Simulation summary

| formula | space group | system | theory | cell volume per atom [Å³/atom] | observed |
|---|---|---|---|---|---|
| Zr3VGa2C2 | P-3m1 | - | DFT-r2SCAN | 16 | - |
| ordered Hf0.5Ti0.5ZrO | P1 | - | MACE-MPA-0 (machine-learned potential) | 15 | - |
| YLi2Ga2 | I4/mmm | - | PET-OMat-S (machine-learned potential) | 19 | - |
| ordered Zr0.5Ti0.5Pt5 | C2/m | - | DFT-PBEsol | 15 | - |
| PbZn6Te7 | R3m | - | PET-OMat-S (machine-learned potential) | 32 | - |
| PbMg5Se4Te2 | P3m1 | - | DFT-HSE06 | 31 | - |
| Lu6WO12 | R-3 | - | DFT-r2SCAN | 13 | - |
| CoPt3 | I4/mmm | - | DFT-PBEsol | 14 | CoPt3 (Pm-3m): volume = 14.06 Å³/atom (diffraction) |
| Na2AlScTe4 | P2/m | - | DFT-PBEsol | 27 | - |
| Au2Sn3Pb | Pn-3m | - | PET-OMat-S (machine-learned potential) | 27 | - |
| Zr2Ti2C3N | R-3m | - | SevenNet-l3i5 (machine-learned potential) | 12 | - |
| CaFePtSi2 | I-4m2 | - | SevenNet-l3i5 (machine-learned potential) | 16 | - |
| ordered Ba0.5Ca0.5AgAs | P-3m1 | - | DFT-PBEsol | 24 | - |
| TiGeSe | P4/nmm | -0.5% uniaxial deformation along [100] | BEEF-vdW | 17 | - |
| Ti6PdSe2 | P-62m | - | DFT-HSE06 | 16 | - |
| pyrochlore bismuth stannate | - | (110) in-plane biaxial strain of +2% | DFT-HSE06 | 14 | - |